Simulation summary

formula; symmetry; case; lab value; functional; remark; result
Hf2 Ni1 V3; R-3m; -; -; vdW-DF-cx; -; density of states within about 0.2 eV of the Fermi level 0.946 states/eV per atom
K1 Li1 Mg1 O2; C2/m; -; -; MACE-MPA-0 (machine-learned potential); -; formation energy -2.05 eV/atom
Ac1 Ag1 Pb2 Se4; I4/mmm; -; -; HSE06; -; calculated smallest direct gap 1.122 eV
Ag2 Ni1 Si1; I-4m2; -; -; PBEsol; -; volume 14.1 Å³/atom
half-Heusler MnCoTe; -; -3% strain applied along the [111] axis; -; rMS-RPBEl; -; magnetic moment 1.33 μB/atom
Al2 As1 In2 N3; Pmm2; -; -; LAK; doubtful: it includes the strain energy of another functional's geometry; formation energy -0.50 eV/atom
zinc blende GaN; -; -; GaN (P63mc): thermal conductivity 210 W/(m K) (300 K); r2SCAN; -; "mean lattice thermal conductivity at 300 K 223.4 W/(m K); mean lattice thermal conductivity at 300 K with a single isotope of each element 322.3 W/(m K)"
ordered InP0.8Sb0.2; Cm; -; -; PBEsol; -; lowest optical phonon at the zone centre (negative if imaginary) 39.82 cm⁻¹